Computed values

K2MnH6 in #225 was studied in MS0, where its average electron effective mass equals 2.52 m₀.
Within MEAM (force field), Co5Pd in #164 is found to have a bulk modulus K of 214 GPa.
Mg3Ag2Ga9(100) in #12 (12.0 Å thick) was studied in HSE06 hybrid DFT, where its electron work function equals 3.99 eV.
The neutral V_Si defect (site 5 of 6) in SnSi6 in #12 (42 atoms/cell) was studied in r2SCAN meta-GGA, where its average displacement of first-nearest-neighbor atoms away from the defect site equals -0.547 Å and its largest displacement of a host atom equals 1.854 Å.
Within PET-OMat-S (machine-learned potential), PtNi2Si4 in #166 is found to have an atomic volume of 13.9 Å^3/atom.
Within r²SCAN+rVV10, Na3TeH in #221 is found to have a theoretical largest eigenvalue gap in the neighborhood of the Fermi level of 3.374 eV and a theoretical highest occupied to lowest unoccupied eigenvalue gap of 3.374 eV.
Within PBEsol+DMFT, the Ru_Cu defect in 3R beta-CuCNS (1 out of 8) is found to have a long-time d-shell moment in the paramagnet (maximum over sites) of 2.355 μ_B and a largest instantaneous d-shell magnetic moment of 2.524 μ_B.
The neutral V_O defect (next to 2 Ga and 1 Ta) in GaTaO4 in #30 (24 atoms/cell) was studied in DFT (PBEsol), where its theoretical largest eigenvalue gap in the neighborhood of the Fermi level equals 1.938 eV and its theoretical highest occupied to lowest unoccupied eigenvalue gap equals 1.938 eV. In experiments on undoped GaTaO4 (P2/c), the band gap is 4.61 eV (powder, diffuse reflectance).
Pd5Se4(010) in #14 (9.2 Å thick) was studied in DFT (PBEsol), where its electron work function equals 4.93 eV.
Within GFN1-xTB (tight binding), Al3InGa6P10 in P1 is found to have an atomic volume of 22.4 Å^3/atom.
Within vdW-DF2, the B_C defect (site 7 of 7) in Hf2Ta4NbC7 in #107 (14.3% B-doped) is found to have a density of electronic states g(E) within roughly 0.4 eV on either side of the Fermi level of 0.317 states/eV per atom.
Mg2AgGaSe4 in #121 was studied in DFT-LDA, where its average electron effective mass equals 0.13 m₀.
Within r²SCAN+D3(BJ), a freestanding sheet of HfSn2S4Se2 in #12 (layer number N = 1) is found to have an average distance from each atom to its closest neighbor of 2.595 Å, a vertical distance between the top and bottom atoms of 3.258 Å, a cell parameter a of 3.703 Å and a lattice constant b of 19.22 Å.
Ga substituting for Bi in Bi2O2Se in I4/mmm (10% Ga) was studied in PBEsol+D3, where its theoretical largest eigenvalue gap in the neighborhood of the Fermi level equals 0.521 eV and its theoretical highest occupied to lowest unoccupied eigenvalue gap equals 0.521 eV.
Within r²SCAN+SOC, W3Al8 in #12 is found to have a formation enthalpy of -0.18 eV per atom.
MgAlGaSnAs4 in #82 was studied in HSE06 hybrid DFT, where its atomic volume equals 25.0 Å^3/atom.
The neutral V_Pd defect (site 3 of 7) in Pd14CuBi in #38 (32 atoms/cell) was studied in HSE06 hybrid DFT, where its density of electronic states g(E) within roughly 0.4 eV on either side of the Fermi level equals 0.928 states/eV per atom.
Within HSE06 hybrid DFT, K2IrCl2Br4(110) in #12 (11.5 Å thick) is found to have a maximum local spin moment of 0.673 μ_B.
Within r²SCAN+rVV10, the Si_P defect (site 5 of 6) in GaAl6NP6 in #8 (1 out of 18) is found to have a theoretical largest eigenvalue gap in the neighborhood of the Fermi level of 0.709 eV and a theoretical highest occupied to lowest unoccupied eigenvalue gap of 0.000 eV.
B19 MoRh(001) (14.3 Å thick) was studied in HSE06 hybrid DFT, where its density of electronic states g(E) within roughly 0.2 eV on either side of the Fermi level equals 0.674 states/eV per atom.
Within HSE06 hybrid DFT, IrRh3(111) in #221 (4.4 Å thick) (remark: doubtful: it includes the strain energy of another functional's geometry) is found to have a specific surface energy of 2.35 J m-2.
Within DFT (PBEsol), CoPdSb2(10-10) in #164 (10.3 Å thick) is found to have a specific surface energy of 1.02 J m-2.
Within HSE06 hybrid DFT, a neutral Ga vacancy (8-fold site) in CaRhGa3 in I4mm (25-atom cell, from the pure elements) (remark: doubtful: it includes the strain energy of another functional's geometry) is found to have an E_f of 1.39 eV.
The Ba_Cs defect in Cs2NaInH6 in #225 (1 out of 8) was studied in r2SCAN meta-GGA, where its cell parameter a equals 8.836 Å, its mean dopant–neighbour distance over the 12 closest atoms equals 2.947 Å and its ΔV/V (per-atom volumes) equals -0.633 %.